Simulation summary

At the PBEsol level, siderite (FeCO$_3$) (R-3c) (ferromagnetic) shows a cell volume per atom of 9.4 Å³ per atom. In the lab, FeCO3 (R-3c) shows a volume of 9.75 Å³/atom (diffraction).
At the PBEsol level, Cu2HgHfS4 (I-42m) shows a cell volume per atom of 20.6 Å³ per atom.
According to SevenNet-0 (machine-learned potential), Zr$_2$Sr$_2$O$_3$Te$_3$ (Pmmm) has a cell volume per atom of 25.2 Å³ per atom.
According to PET-OMat-S (machine-learned potential), FeCo2NiB4 (Pm) (+2% biaxial strain in the (010) plane) has a cell volume per atom of 8.0 Å³ per atom.